Calculated properties

With r²SCAN, we obtain for cubic NiNbMo₂ (Fm3̄m) (lattice parameters set to TiNbMo₂ values) a calculated band gap Eg of 0.00 eV.

Calculations on orthorhombic Pb₂FeNbO₆ (Pmm2) (antiferromagnetic order between adjacent (100) planes) with PBEsol yield a calculated band gap Eg of 0.34 eV. When PbFe0.5Nb0.5O3 (perovskite, Cm) is measured, the band gap is 2.67 eV (ceramic).

Calculations on tetragonal ordered PbS₀.₅Se₀.₅ (P4/mmm) with r²SCAN yield a crystallographic density Dx of 7.754 g/cm3, a mean distance to the closest neighbouring atom of 3.038 Å, an a-axis lattice constant of 4.296 Å, a lattice constant c of 6.096 Å and a minimum distance from Pb to any other atom of 3.038 Å.

Calculations on cubic perovskite CaMnO₃ (at 7.5 GPa) with r²SCAN yield an a-axis lattice constant of 3.685 Å, a crystallographic density Dx of 4.745 g/cm3, a mean distance to the closest neighbouring atom of 1.995 Å, a shortest Mn nearest-neighbour distance of 1.843 Å, a largest Mn–ligand distance in the first coordination shell of 1.843 Å and a volume change of -3.355 %.